DFT results

Task: estimate the DFT-r2SCAN result for NaCl-type SrS.
Answer: atomic volume 27.7 Å3/atom
When it is measured, the volume is 27.26 Å³/atom (diffraction).

Task: estimate the DFT-PBEsol result for Ta₄AlC₃ (space group P6₃/mmc) (+1.2% biaxial strain in the (0001) plane).
Answer: calculated VBM–CBM gap 0.00 eV
As measured, unstrained Ta4AlC3 (β, P63/mmc) has a band gap of 0 eV (metallic, no gap).

Task: estimate the HSE06@PBE result for AgSbS₂ (space group R3̄).
Answer: calculated VBM–CBM gap 1.13 eV
Experimentally, AgSbS2 (phase not stated) has a band gap of 1.72 eV.

Q: What does DFT-PBE give for Ruddlesden–Popper Sr₂FeO₃F (+0.5% biaxial strain in the (001) plane)?
A: The net magnetization is 0.62 μB/atom.